Calculated properties

formula & symmetry & system & method & remark & result & measured \\
\hline
face-centered cubic gold & - & +0.8% equibiaxial strain in (001) & DFT (PBEsol) & - & electronic DOS in a window of about ±0.2 eV centered on the Fermi energy 0.284 states/eV per atom; mean carrier speed at the Fermi energy 13.36 10⁵ m/s; strain energy per atom -0.001 meV atom⁻¹; mean in-plane stress σ$_{∥}$ (positive = tensile) 0.218 GPa & - \\
Li2GaAlO4 & C2/m & - & DFT (PBE) & - & computed smallest direct gap 5.008 eV & - \\
monoclinic ordered Mg$_{0.875}$Zn$_{0.125}$O & No. 10 & +3% equibiaxial strain in (010) & DFT (PBE) & - & volume per atom 10.1 Å³/atom & - \\
TiHfCN & P4/mmm & - & DFT (PBE) & - & lattice parameter a 3.137 Å; lattice parameter c 4.493 Å; density ρ 9.476 g/cm3; average nearest-neighbor distance 2.219 Å & - \\
Pb6S3SeTe2 & C2/m & - & HSE03 & - & computed smallest direct gap 0.887 eV & - \\
monoclinic In$_{5}$GaN$_{6}$ & No. 8 & - & DFT (PBE) & - & volume per atom 15.3 Å³/atom & - \\
orthorhombic ordered PbS$_{0.5}$Se$_{0.5}$ & No. 38 & - & DFT-LDA & doubtful: it includes the strain energy of another functional's geometry & ΔH$_{f}$ -0.51 eV per atom & - \\
hexagonal indium(II) sulfide (InS) & No. 187 & - & SevenNet-l3i5+D3(BJ) (machine-learned potential) & without LO-TO splitting & ω$_{max}$(Γ) 286 cm⁻¹ & InS (Pnnm): highest zone-centre phonon = 317.6 cm⁻¹ (single crystal, 300 K, Raman scattering) \\
γ-copper monoiodide & No. 216 & - & DFT (PBE) & - & density ρ 5.553 g/cm3; average nearest-neighbor distance 2.645 Å; lattice parameter a 6.107 Å; avg. NN distance at the I site (4 neighbors) 2.645 Å & density = 5.68 g/cm³ (marshite, measured specific gravity), a = 6.043 Å (sphalerite, 298 K) \\
trigonal InAlPAs & No. 156 & -2.4% equibiaxial strain in (0001) & GW (G₀W₀@LDA) & - & computed smallest direct gap 0.809 eV & - \\
FeGe2 & Fmmm & +1% biaxial strain in the (110) plane & DFT (PBEsol) & - & strain energy per atom 2.642 meV atom⁻¹; mean in-plane stress σ$_{∥}$ (positive = tensile) 3.118 GPa & - \\
rhombohedral ordered CdS$_{0.5}$Se$_{0.5}$ & No. 160 & +0.5% equibiaxial strain in (0001) & SevenNet-l3i5 (machine-learned potential) & - & strain energy per atom 0.351 meV atom⁻¹; mean in-plane stress σ$_{∥}$ (positive = tensile) 0.401 GPa & - \\
WC-type niobium(III) nitride & - & -2.4% equibiaxial strain in (10$\bar{1}$0) & r2SCAN meta-GGA & without LO-TO splitting & ω$_{max}$(Γ) 589 cm⁻¹ & - \\
orthorhombic AgAuSn$_{8}$ & No. 21 & - & DFT (PBEsol) & - & density ρ 8.364 g/cm3; average nearest-neighbor distance 2.859 Å; lattice parameter a 6.506 Å; lattice parameter b 11.68 Å; lattice parameter c 6.558 Å; avg. NN distance at the Ag site (8 neighbors) 2.880 Å & - \\
monoclinic ordered Ge$_{0.625}$Si$_{0.375}$ & No. 8 & - & PET-MAD-S 1.6 (machine-learned potential) & - & volume per atom 21.8 Å³/atom & - \\
tetragonal NbZrO$_{4}$ & No. 115 & -1% equibiaxial strain in (110) & DFT (PBEsol) & - & electronic DOS in a window of about ±0.2 eV centered on the Fermi energy 0.634 states/eV per atom & - \\
orthorhombic SrPbTi$_{2}$O$_{6}$ & No. 25 & -2.25% equibiaxial strain in (010) & DFT (PBEsol) & - & strain energy per atom 10.86 meV atom⁻¹; mean in-plane stress σ$_{∥}$ (positive = tensile) -6.614 GPa & - \\
rhombohedral VCr$_{2}$AlO$_{6}$ & No. 146 & (0001) in-plane biaxial strain of +2%, no out-of-plane cell relaxation & r2SCAN+rVV10 & not the ground state & maximum site-projected spin moment 2.519 Bohr magnetons & - \\
cubic hafnium(II) hydride (HfH$_{2}$) & No. 225 & fixed TiH$_{2}$ cell & DFT (PBE) & - & lowest Γ-point phonon frequency excluding acoustic modes (imaginary reported as negative) 1418 cm⁻¹ & - \\
rhombohedral diantimony tritelluride (Sb$_{2}$Te$_{3}$) & No. 166 & external pressure of 1.5 GPa & CHGNet 0.3.0+D3(BJ) (machine-learned potential) & - & volume per atom 30.4 Å³/atom & Sb2Te3 (R-3m) at ambient pressure: volume = 31.24 Å³/atom (diffraction) \\
monoclinic CHf$_{2}$O$_{6}$ & No. 5 & - & DFT (PBEsol) & - & avg. NN distance at the Hf site (4 neighbors) 1.996 Å & - \\
hexagonal B$_{3}$N$_{2}$P & No. 187 & - & rev-vdW-DF2 & - & volume per atom 9.7 Å³/atom & - \\
tetragonal Sr$_{2}$TiNbO$_{6}$ & No. 123 & - & SevenNet-0 (machine-learned potential) & - & Hill-averaged shear modulus G$_{H}$ 79.08 GPa; Hill-averaged Young's modulus 204.6 GPa; elastic stiffness constant C$_{11}$ 302.4 GPa; elastic stiffness constant C$_{12}$ 97.52 GPa; elastic stiffness constant C$_{13}$ 99.55 GPa; elastic stiffness constant C$_{33}$ 287.8 GPa & - \\
cubic tellurium (Te) & No. 221 & - & DFT (PBEsol) & - & electronic DOS in a window of about ±0.2 eV centered on the Fermi energy 0.534 states/eV per atom; mean carrier speed at the Fermi energy 16.40 10⁵ m/s & - \\
tetragonal AuBi$_{3}$ & No. 123 & - & DFT (PBEsol) & - & volume per atom 30.1 Å³/atom & - \\
NbRu2Al & P4/mmm & -1.2% uniaxial strain along [100] & DFT (PBE) & - & volume per atom 14.7 Å³/atom & unstrained NbRu2Al (Fm-3m): volume = 14.43 Å³/atom (diffraction) \\
polar orthorhombic zirconium(IV) oxide & - & uniaxial strain ε = +1.5% along [010] & rigid-ion Morse (force field) & - & strain energy per atom 3.253 meV atom⁻¹; uniaxial stress σ (positive in tension) 6.151 GPa & - \\
ScGaAlN3 & P3m1 & - & MACE-MPA-0+D3(BJ) (machine-learned potential) & - & Hill-averaged shear modulus G$_{H}$ 123.4 GPa; Hill-averaged Young's modulus 315.3 GPa; elastic stiffness constant C$_{11}$ 447.3 GPa; elastic stiffness constant C$_{12}$ 156.8 GPa; elastic stiffness constant C$_{13}$ 111.1 GPa; elastic stiffness constant C$_{33}$ 476.8 GPa & - \\
tetragonal ordered CdTe$_{0.5}$Se$_{0.5}$ & No. 115 & -4.5% equibiaxial strain in (001) & CHGNet 0.3.0 (machine-learned potential) & - & strain energy per atom 6.021 meV atom⁻¹; mean in-plane stress σ$_{∥}$ (positive = tensile) -0.628 GPa & - \\
Nb3VO8 & Cmmm & +2.4% uniaxial strain along [001] & LAK & - & electronic DOS in a window of about ±0.4 eV centered on the Fermi energy 0.436 states/eV per atom; DOS spin polarization near E$_{F}$ 35.43 %; maximum site-projected spin moment 2.232 Bohr magnetons & - \\
L12 PdCu$_{3}$ & No. 221 & (111) in-plane biaxial strain of +2%, no out-of-plane cell relaxation & MEAM (force field) & without LO-TO splitting & ω$_{max}$(Γ) 191 cm⁻¹ & - \\
monoclinic GeSi$_{2}$N$_{4}$ & No. 9 & (001) in-plane biaxial strain of -3%, no out-of-plane cell relaxation & HSE06@PBE & - & computed smallest direct gap 5.355 eV & - \\